V2MoRu (space group P4/mmm) by r²SCAN => formation energy -0.31 eV atom⁻¹
TiOs2Ge (titanium osmium germanide) (space group Fm-3m, no. 225) by LDA => mean atomic volume 13.8 Å³/atom
V2Nb5 (space group R-3m) by BEEF-vdW => DOS within ~0.2 eV of E_F 1.567 states/eV per atom
Rb2TiF6 (rubidium hexafluorotitanate) (space group Fm-3m, no. 225) by PBEsol => absorption edge at α = 10 μm⁻¹ 5.329 eV, reflectivity at 589 nm 5.468 %, refractive index at 589 nm 1.610, optical constant k at λ = 589 nm 0.000, refractive index at 193 nm 1.579
RuPdP (ruthenium palladium phosphide) (space group P4/nmm, no. 129) by optB86b-vdW => DOS within ~0.2 eV of E_F 0.691 states/eV per atom
KGaH4 (potassium gallium hydride) (space group F-43m, no. 216) by PBEsol => mean atomic volume 15.3 Å³/atom; vs observed: KGaH4 (Pnma): volume = 15.26 Å³/atom (diffraction)
AlNO4 (space group I-4, no. 82) by r²SCAN+D4 => mean atomic volume 10.7 Å³/atom
Sc2ZrN2 (scandium zirconium nitride) (space group Immm, no. 71) by PBEsol => DOS within ~0.2 eV of E_F 0.510 states/eV per atom, shear modulus (VRH average) 109.2 GPa, E_VRH 267.9 GPa, direction-averaged ω_p 4.181 eV, orientation-averaged ρλ product 12.83 10⁻¹⁶ Ω m², polycrystalline Poisson's ratio ν (Hill average) 0.227
PNO (space group Cc, no. 9), +3% biaxial strain parallel to (001) by LDA => mean atomic volume 12.3 Å³/atom
CaMg3C6 (calcium magnesium carbide) (space group Pm, no. 6) by r²SCAN => average ε_∞ 5.378, zero-frequency electronic refractive index (directional average) 2.319
Ti2SnN (titanium tin nitride) (space group R3m, no. 160) by PET-OMat-S (machine-learned potential) => shear modulus (VRH average) 73.24 GPa, E_VRH 187.9 GPa, elastic stiffness constant C11 228.6 GPa, elastic stiffness constant C12 81.70 GPa, elastic stiffness constant C13 109.2 GPa, elastic stiffness constant C33 242.7 GPa
Ti2NbSi2 (titanium niobium silicide) (space group P4/mbm, no. 127), -3% axial strain in the [110] direction by r²SCAN (remark: without LO-TO splitting) => highest-frequency Γ mode without LO–TO splitting 501 cm-1